Simulation summary

hexagonal Mn2CoGe2 (P-6m2, #187) by DFT-r2SCAN => maximum atomic magnetic moment μ_max 3.63 Bohr magnetons, saturation magnetic polarisation J_s 0.00 T, abs((N_↑ − N_↓)/(N_↑ + N_↓)) at E_F 0.0 %, FM stabilisation energy against the most favourable competing order -15.5 meV per magnetic atom
orthorhombic USc2Zr2Pt5 (Cmcm, #63) by DFT-r2SCAN => maximum atomic magnetic moment μ_max 2.04 Bohr magnetons, saturation magnetic polarisation J_s 0.00 T, abs((N_↑ − N_↓)/(N_↑ + N_↓)) at E_F 0.0 %, FM stabilisation energy against the most favourable competing order -6 meV per magnetic atom
Ti3SnH2 (P42/mmc) by DFT-r2SCAN (remark: the magnetic order is undecided) => maximum atomic magnetic moment μ_max 0.22 Bohr magnetons, saturation magnetic polarisation J_s 0.20 T, abs((N_↑ − N_↓)/(N_↑ + N_↓)) at E_F 20 %, FM stabilisation energy against the most favourable competing order 4 meV per magnetic atom
monoclinic Mn2TiBr7 (Cm, #8) by DFT-r2SCAN (remark: the magnetic order is undecided) => maximum atomic magnetic moment μ_max 4.47 Bohr magnetons, saturation magnetic polarisation J_s 0.00 T, FM stabilisation energy against the most favourable competing order -3 meV per magnetic atom
AuCrS2 (R-3m) by DFT-PBE => maximum atomic magnetic moment μ_max 2.56 Bohr magnetons, saturation magnetic polarisation J_s 0.00 T, FM stabilisation energy against the most favourable competing order -19 meV per magnetic atom
CaCr2O4 (Fd-3m) by DFT-r2SCAN => maximum atomic magnetic moment μ_max 2.46 Bohr magnetons, saturation magnetic polarisation J_s 0.00 T, FM stabilisation energy against the most favourable competing order -1.2 meV per magnetic atom [experimental value: CaCr2O4 (Pnma): ordered moment 2.88 μB (for Cr, 1.5 K, neutron powder diffraction)]
monoclinic V3O4F (Cc, #9) by r2SCAN+U => maximum atomic magnetic moment μ_max 1.48 Bohr magnetons, saturation magnetic polarisation J_s 0.00 T, FM stabilisation energy against the most favourable competing order -18 meV per magnetic atom
hexagonal GdNi3Al2 (P6/mmm, #191) by DFT-r2SCAN => maximum atomic magnetic moment μ_max 7.09 Bohr magnetons, saturation magnetic polarisation J_s 0.94 T, abs((N_↑ − N_↓)/(N_↑ + N_↓)) at E_F 2 %, FM stabilisation energy against the most favourable competing order 4 meV per magnetic atom
orthorhombic Li2MoO2 (Immm, #71) by r2SCAN+U => maximum atomic magnetic moment μ_max 2.05 Bohr magnetons, saturation magnetic polarisation J_s 0.00 T
orthorhombic CuCrHfS4 (Imma, #74) by DFT-r2SCAN => maximum atomic magnetic moment μ_max 2.76 Bohr magnetons, saturation magnetic polarisation J_s 0.00 T, FM stabilisation energy against the most favourable competing order -13 meV per magnetic atom
rhombohedral AgNiF3 (R-3c, #167) by r2SCAN+U => maximum atomic magnetic moment μ_max 1.74 Bohr magnetons, saturation magnetic polarisation J_s 0.00 T, FM stabilisation energy against the most favourable competing order -53 meV per magnetic atom
LiMn2ReO6 (R3) by DFT-r2SCAN => maximum atomic magnetic moment μ_max 3.78 Bohr magnetons, saturation magnetic polarisation J_s 0.00 T, FM stabilisation energy against the most favourable competing order -93 meV per magnetic atom
monoclinic AgCuNiF6 (Pc, #7) by r2SCAN+U => maximum atomic magnetic moment μ_max 1.64 Bohr magnetons, saturation magnetic polarisation J_s 0.00 T, abs((N_↑ − N_↓)/(N_↑ + N_↓)) at E_F 100 %, FM stabilisation energy against the most favourable competing order -170 meV per magnetic atom
monoclinic MnScTiO4 (C2/m, #12) by r2SCAN+U+rVV10 => maximum atomic magnetic moment μ_max 4.05 Bohr magnetons, saturation magnetic polarisation J_s 0.00 T, FM stabilisation energy against the most favourable competing order -18.6 meV per magnetic atom
MnWI5 (C2221) by r2SCAN+U+rVV10 => maximum atomic magnetic moment μ_max 4.59 Bohr magnetons, saturation magnetic polarisation J_s 0.35 T
tetragonal Mn3Ni4Be2Tl (I4/mmm, #139) by r2SCAN+rVV10 => maximum atomic magnetic moment μ_max 3.73 Bohr magnetons, saturation magnetic polarisation J_s 0.00 T, abs((N_↑ − N_↓)/(N_↑ + N_↓)) at E_F 0.0 %, FM stabilisation energy against the most favourable competing order -157.3 meV per magnetic atom